formula	space group	case	theory	remark	result	measured
YNi₂Ge₂	#139	neutral hydrogen interstitial (Hᵢ), periodic cell with 25 atoms	PBE	-	largest shift of a host atom 0.165 Å	-
6H-BaTiO₃	-	neutral titanium self-interstitial (Tiᵢ), relative to the pure elements, supercell of 30 atoms	PBE	-	formation energy 3.5 eV	-
(101) CuO surface	#131	thickness t = 5.0 Å	PBE+D3(BJ)	doubtful: it includes the strain energy of another functional's geometry	surface energy 0.9 J/m2	-
SrN₂	#139	neutral strontium vacancy (V_Sr), periodic cell with 24 atoms	r2SCAN	-	density of states within about 0.4 eV of the Fermi level 0.507 states/eV per atom	-
(110) anatase TiO₂ surface	#141	thickness t = 5.3 Å	PBEsol	-	ionization energy 7.3 eV	TiO2 (anatase, I41/amd): ionisation energy = 7.3 eV (valence band maximum relative to vacuum)
Sn3SSe5	Cm	-	PBEsol+D3	doubtful	hole mass (harmonic mean over directions) 0.916 m_e	-
(100) tetragonal LaC₂ surface	#139	thickness t = 7.8 Å	PBE	-	computed band gap 0.0 eV	bulk LaC2 (I4/mmm): band gap = 0 eV (a metal, no gap)
BaGe5	Imma	(110) surface, 4.2 Å film	WC	-	work function 4.0 eV	-
ZrC	-	slab cut parallel to the (001) plane, thickness ~9 Å, Ti replacing the outermost Zr atoms	PBEsol	-	density of states within about 0.2 eV of the Fermi level 0.155 states/eV per atom	-
t-BaSnF₄	-	two-dimensional (2D) nanosheet, 1L	rev-vdW-DF2	-	computed smallest direct gap 4.485 eV	-
NaAgCo₂O₄	#2	-	revPBE	-	volume 11 Å³/atom	-
rhombohedral BiI₃	#148	two-dimensional (2D) nanosheet, 1L	HSE06@PBE	doubtful: the k-points may have missed a band edge, or a crossing of bands	ionization energy 7.0 eV	BiI3 (R-3): ionisation energy = 6 eV (film, ultraviolet photoelectron spectroscopy)
Y₂AlPbSi₂	#2	-	AM05	-	density of states within about 0.4 eV of the Fermi level 0.434 states/eV per atom	-
MnFePdNi	#99	-	SevenNet-0 (machine-learned potential)	-	bulk modulus 92 GPa	-
(100) LaSiGeTaO₈ surface	#119	thickness t = 10.4 Å	PBE	-	electron affinity 4.2 eV	-
(100) SrAl₄ surface	#139	thickness t = 8.8 Å	PBEsol	-	mean distance to the nearest neighbour 2.788 Å; distance between the film's outermost nuclei 6.931 Å; shortest distance between two atoms 2.599 Å	-